| Crystal | Space group | System | lab value | Functional | Atomic volume [Å3/atom] |
|---|---|---|---|---|---|
| RhP | P63/mmc | - | - | DFT-HSE06 | 14.2 |
| SrCa2As2 | P-3m1 | - | - | mBEEF | 31.2 |
| Ga2S3 | R-3 | - | Ga2S3 (Cc): volume = 21.34 Å³/atom (294 K, diffraction) | PET-MAD-S 1.6 (machine-learned potential) | 18.7 |
| K4AgCl5 | R-3m | - | - | PBEsol0 | 27.8 |
| SrZn2SnSi | I4mm | - | - | DFT-r2SCAN | 21.8 |
| Co7In | Fm-3m | - | - | DFT (LDA) | 11.0 |
| ordered CuIn0.5Ga0.5Te2 | I-4 | - | - | DFT-PBEsol | 28.1 |
| W | P6/mmm | - | W (Im-3m): volume = 15.85 Å³/atom (298 K, diffraction) | r²SCAN-L | 16.5 |
| ScRhZn4 | F-43m | +1.2% uniaxial strain along [001] | - | DFT-PBEsol | 14.2 |
| MoSeTe | R3m | - | - | rev-vdW-DF2 | 22.9 |
| Cs4HFBr2 | P2/m | - | - | DFT-PBEsol | 36.4 |
| stannite Ag2ZnSnS4 | - | +1.5% (001) biaxial strain | - | CAM-B3LYP | 23.8 |